compound, space group, case, functional, remark, result, expt.
L21-AlNi2Ti, -, "neutral Al on the Ni site, 32-atom supercell", PBEsol, -, mean radial displacement of the defect's first coordination shell (positive outward) 0.081 Å; largest host-atom relaxation distance 0.083 Å, -
ordered In0.5Ga0.5S, No. 160, -, PBEsol+D3, -, average electron effective mass 0.15 m_0, -
Ni2GeSi, Pmn21, -, PBE, -, cell parameter a 3.394 Å; b 5.327 Å; unit-cell parameter c 5.739 Å; D_calc 6.981 g/cc; avg. NN distance rNN 2.322 Å; shortest interatomic distance d_min 2.280 Å, -
vacancy-ordered double perovskite TiRb2Cl6, No. 225, -, PBEsol, -, cell volume per atom 27 Å³/atom, volume = 27.13 Å³/atom (diffraction)
Pb-Bi compound PbBi, No. 123, "(110) facet, t_film = 7.5 Å", r²SCAN, "doubtful: the k-mesh, or the interpolation on it, may be too coarse", mean density of states in a window of roughly ±0.2 eV centred on EF 0.542 states/eV per atom, -
CdZn3Te3Se, No. 160, -, PET-OMAD-S (machine-learned potential), -, "Hill shear modulus 20.77 GPa; VRH Young's modulus 54.63 GPa; maximum phonon frequency at Γ (simulation cell) 185.3 1/cm; E_mix (ref. Zn3CdTe4 and Zn3CdSe4, both P-43m) 14.23 meV per atom; νH 0.315; polycrystalline longitudinal sound velocity 3.671 km/s", -
GaIn3Se3S, No. 156, "Sb-for-Se substitution (site 2 of 3), 1 out of 12", r²SCAN+D3(BJ), doubtful, total spin magnetic moment of the cell 0.345 Bohr magnetons; highest spin magnetic moment among all atomic sites 0.096 Bohr magnetons, -
chromium tantalum carbide CrTaC2, No. 166, "(10-10) facet, t_film = 4.4 Å", PW91, -, total magnetic moment per atom 0.2 Bohr magnetons per atom, -
Ga2AlAs2Sb, P3m1, "Fe substituting for Ga (next to 1 As and 3 Sb), 1 in 8", PET-OMat-S (machine-learned potential), -, substitution energy 1.6 eV, -
tantalum palladium sulfide Ta2PdS6, No. 12, -, rev-vdW-DF2, -, mean density of states in a window of roughly ±0.2 eV centred on EF 0.146 states/eV per atom, -
zinc-blende GaBi, F-43m, "(110) surface, 11.2 Å film", PBE, doubtful, mean density of states in a window of roughly ±0.2 eV centred on EF 0.046 states/eV per atom, -
BaAgO2, Cmcm, "(001) surface, 4.4 Å film", rev-vdW-DF2, -, conduction band minimum below the vacuum level 4.3 eV, -
Mo4Se4TeS3, No. 8, -, PBE0@PBE, -, calculated largest Eg near the Fermi energy 1.738 eV; calculated electronic gap between occupied and empty levels 1.738 eV, -
InGaAlSb3, Cm, "(010) surface, 13.3 Å film", r²SCAN, -, E_vac − E_VBM 4.8 eV, -
ordered AlP0.5As0.5, No. 160, "Sn-for-As substitution, 25% Sn-doped", r²SCAN, -, calculated largest Eg near the Fermi energy 0.293 eV; calculated electronic gap between occupied and empty levels 0.000 eV, -
CdZnS2, R3m, "(11-20) surface, 7.9 Å film", PBE+D3(BJ), doubtful: it includes the strain energy of another functional's geometry, E_surf 0.5 J m-2, -